TaSnS4 (P-6m2) / r2SCAN+D3(BJ) / density: 5.649 g cm⁻³ / ⟨dNN⟩: 2.530 angstrom / length of lattice vector a: 3.440 angstrom / cell length c: 12.27 angstrom / ⟨d⟩ from the Ta site to its 6 NNs: 2.499 angstrom
K2GaBO4 (F-43m), at 7.5 GPa / DFT-PBEsol / average volume per atom: 12.7 Å3/atom
K2BiAsSnS6 (P3, trigonal) / DFT-r2SCAN / electron effective mass: 0.61 m_0
Au (Im-3m, cubic) / RPBE / average volume per atom: 18.5 Å3/atom; vs lab value: Au (Fm-3m): volume 16.96 Å³/atom (diffraction)